Calculated properties

According to RS-DDH, monoclinic AlInTe₃ (C2/m, monoclinic) has a theoretical lowest direct band-gap energy E_dir of 1.125 eV.
As measured, Ta2MgO6 (P42/mnm) has a bulk modulus of 205.8 GPa (powder, high-pressure synchrotron X-ray diffraction). At the DFT (PBEsol) level, monoclinic Ta₂MgO₆ (C2/m, monoclinic) shows a K0 of 117 GPa.
At the DFT (PBEsol) level, hexagonal VNb₄CN₄ (P6̄m2, hexagonal) shows a volume per atom of 10.3 Å³/atom.
According to DFT-LDA, CaMgZnAl (F-43m) (at 3 GPa) has a lowest zone-center optical phonon frequency (negative if imaginary) of 129.9 cm^-1.